Formula  Symmetry  System  observed  Functional  Remark  Volume [Å³ per atom]
NaEuAg₂Cu₂Ge₄  C222  -  -  SevenNet-0 (machine-learned potential)  -  19.6
C₃BrN  P2₁/m  at 3 GPa  -  r2SCAN+D3(BJ)  -  15.5
Ti₂Cu₃  I4/mmm  -1% biaxial strain in the (001) plane  unstrained Ti2Cu3 (I4/mmm): volume 13.77 Å³/atom (diffraction)  SevenNet-l3i5 (machine-learned potential)  -  13.9
SrZrO3  Cmcm  -  SrZrO3 (Pnma): volume 13.79 Å³/atom (diffraction)  rigid-ion Morse (force field)  -  14.1
NbMo₅Ir₂  P4̄m2  -  -  r2SCAN  -  15.6
Cs₂CrF₂I₄  I4/mmm  -  -  BEEF-vdW  -  41.0
Cr3C2  P4/mbm  -  Cr3C2 (Pnma): volume 8.98 Å³/atom (diffraction)  PBEsol  -  8.2
Co₅Al  P6̄2m  +1% biaxial strain in the (0001) plane  -  PBEsol  -  10.9
In5Ga3Se7S  P3m1  at 1 GPa  -  rev-vdW-DF2  -  26.7
LaYO3  P2/c  -  -  PBEsol  -  14.6
CdHg₂S₂Se  R3m  -  -  GAM  -  29.3
MgSiB₄  Pmmm  -  -  r2SCAN  -  8.9
Sb₃S₄  C2/m  -  -  vdW-DF-cx  -  23.6
Zr₄TiN₅  C2/m  -  -  PBEsol  -  13.3
Fe7Ni2  P-3m1  -  -  PBEsol  -  11.1
BaNbB4  P6/mmm  -  -  TM  -  11.6
CuGa4AlTe8  P-42m  +1.5% uniaxial strain along [001]  -  r2SCAN  -  30.7
Pb₂ZnO₂Cl₂  C2/m  +3% biaxial strain in the (001) plane  -  r2SCAN+rVV10  -  20.3
Mg₃CrO₆  R3  -  -  optB88-vdW  -  10.3
Ag₂CuAl₅  Cmmm  -1.5% biaxial strain in the (010) plane  -  PBEsol  -  15.3
VS2H  R3m  +2% uniaxial strain along [1-100]  -  CHGNet 0.3.0+D3(BJ) (machine-learned potential)  doubtful: it relaxed to a cell whose proportions differ from the given one's by over 8%  12.4
Pd5AuBi4  Immm  at 4 GPa  -  BEEF-vdW  -  21.5
BaSnF₆  Fm3̄m  -1.6% biaxial strain in the (111) plane  -  HSE06  -  23.5
MgZn₃Te₄  P3m1  -  -  vdW-DF-cx  -  30.7